DFT results

formula; symmetry; system; observed; theory; remark; result
ilmenite-type CdGeO₃; -; -; -; r²SCAN; -; electronic permittivity by r2SCAN 4.21
Li2PdP; F-43m; -; -; anisotropic Eliashberg theory in PBEsol; -; superconducting temperature by anisotropic Eliashberg theory 4.7 K
tetragonal Ga₂La₂O₇Sr; I4/mmm, #139; -; -; r²SCAN; -; "density 6.68 g/cm³; energy above competing phases 13 meV/atom; cohesive energy 5.91 eV/atom"
RbNa2B3O6; Cc; -; -; HSE06; -; "theoretical least direct gap 5.73 eV; density 2.67 g/cm³"
orthorhombic GeLi₂Se₃; Cmc2₁, #36; temperature: 300; -; r²SCAN; -; "lattice thermal conductivity in its best direction at 300 K by the Boltzmann equation in r2SCAN 5.97 W/(m K); lattice thermal conductivity in r2SCAN at 300 K in the worst direction 1.56 W/(m K); ratio of the lattice thermal conductivity in r2SCAN at 300 K in the best direction to that in the worst 3.8; mean lattice thermal conductivity with one isotope of each element at 300 K by the Boltzmann equation in r2SCAN 3.43 W/(m K); mean width of the phonons, as a share of their frequency, in r2SCAN at 300 K 2.2 %; share of the lattice thermal conductivity that is tunnelling between modes at 300 K by the Boltzmann equation in r2SCAN 3 %"
tetragonal Ac₂PdSb₂Te₂; P4mm, #99; -; -; r2SCAN+rVV10, from the optical spectrum; -; plasma energy of the free electrons 2.00 eV
orthorhombic O₆Ta₂Y; Pmn2₁, #31; -; -; r²SCAN; -; "ratio of the second-greatest to the greatest of the three principal plasma energies 0.71; mean ε2 of the transitions between bands from 800 to 2500 nm 4.3; mean absorption of a small sphere in water from 700 to 1350 nm 29.1 μm² per μm³; mean absorption of a small sphere in water from 400 to 700 nm 4.7 μm² per μm³"
tetragonal In₂NaSe₄Tl; I422, #97; -; -; r2SCAN+rVV10; -; "lowest optical vibration 25 cm⁻¹; highest vibration at Γ, with the longitudinal shift 238 cm⁻¹; frequency of Na in step with its own copies 82 cm⁻¹"
orthorhombic CaLaLiSe₃; Imm2, #44; -; -; r2SCAN, of the electrons alone, at long wavelengths; -; "birefringence 0.065; refractive index 2.387"
trigonal Ca₂I₃InTe₂; P3m1, #156; -; -; r2SCAN+rVV10; or more; hole mass in the heaviest direction 50 mₑ
monoclinic CoKO₄Pb; P2/c, #13; -; -; r2SCAN+rVV10; -; net magnetic moment 0.00 μB/atom
rhombohedral S₃SnZn; R3m, #160; -; -; r2SCAN+rVV10; -; "density 4.32 g/cm³; energy above competing phases 102 meV/atom; cohesive energy 3.48 eV/atom"
monoclinic La₂O₆S; C2/c, #15; temperature: 300; -; Boltzmann equation in PET-MAD, on a structure that the potential relaxed and DFT didn't; -; "share of the lattice thermal conductivity that is tunnelling between modes at 300 K by the Boltzmann equation in a learned potential 13 %; share of the heat-carrying phonons' scattering that is by four-phonon collisions at 300 K by the Boltzmann equation in a learned potential 14 %; free path beyond which half of the heat is carried at 300 K by the Boltzmann equation in a learned potential 9.3 nm"
Cs2KCa2F7; I4/mmm; -; -; HSE06; -; theoretical band gap 8.14 eV
YScSb2; R-3m; -; -; r²SCAN; -; net magnetic moment 0.00 μB/atom
P4S; Pmmn; -; -; r2SCAN+rVV10; -; formation energy -0.08 eV/atom
tetragonal Cd₂Pb₃; I4/mmm, #139; -; -; r²SCAN; -; formation energy 0.04 eV/atom
tetragonal Ag₂Ge₂Sr; I4/mmm, #139; -; -; phonons alone in r2SCAN, at 300 K; -; mean free path of electrons at 300 K in r2SCAN 12.1 nm
tetragonal Bi₂CsPt₂; I4/mmm, #139; -; -; r2SCAN+rVV10; -; "width of the clear window above the lowest plasmon 0.00 eV; width of the hyperbolic range of photon energy 0.25 eV; chroma C* 12; lightness L* 73; redness a* -10; yellowness b* 6"
LiBeSb; F-43m; -; -; r2SCAN+rVV10; -; "density 4.54 g/cm³; energy above competing phases -13 meV/atom; cohesive energy 3.11 eV/atom"
monoclinic K₃O₇PW; C2/m, #12; -; -; r²SCAN; -; net magnetic moment 0.00 μB/atom
monoclinic BaS₂Sn; P2₁/c, #14; -; volume 28.57 Å³/atom (diffraction); r²SCAN; -; volume 29.7 Å³/atom
LaIrI; P-3m1; -; -; r2SCAN+rVV10; -; net magnetic moment 0.00 μB/atom
orthorhombic BrO₂Ta; Cmcm, #63; -; -; r²SCAN; -; electronic permittivity 5.11
rock-salt MnTe; Fm3̄m, #225; -; "MnTe (P63/mmc): cohesive energy 585 kJ/mol (heats of formation); MnTe (hexagonal, P63/mmc): density 6 g/cm³ (298 K)"; r2SCAN+rVV10; -; "density 6.23 g/cm³; cohesive energy 3.49 eV/atom"
tetragonal CrISe; P4₂/mmc, #131; -; -; r²SCAN; -; "density 5.35 g/cm³; energy above competing phases 36 meV/atom; cohesive energy 3.15 eV/atom"
cubic Os₄Sc₃Tc; Im3̄m, #229; -; -; PBEsol; -; net magnetic moment 0.00 μB/atom
half-Heusler InLiSn; -; -; -; HSE06; -; theoretical least direct gap 0.12 eV
rhombohedral Al₃CoO₆; R3, #146; -; -; r2SCAN, of the electrons alone, at long wavelengths; -; "refractive index 2.036; birefringence 0.003"
LaZnSbO; P4/nmm; -; -; HSE06; -; net magnetic moment 0.00 μB/atom
cubic BeCsO₄V; F4̄3m, #216; -; -; G0W0@r2SCAN; -; theoretical excess of the least direct gap over the band gap by G0W0, before the exciton 0.15 eV
tetragonal HNSi₂Sr₆; I4/m, #87; gap: HSE06, wavelength: 589, thickness: 500; -; r2SCAN with independent particles and HSE06's gap; -; electronic permittivity by independent particles 11.13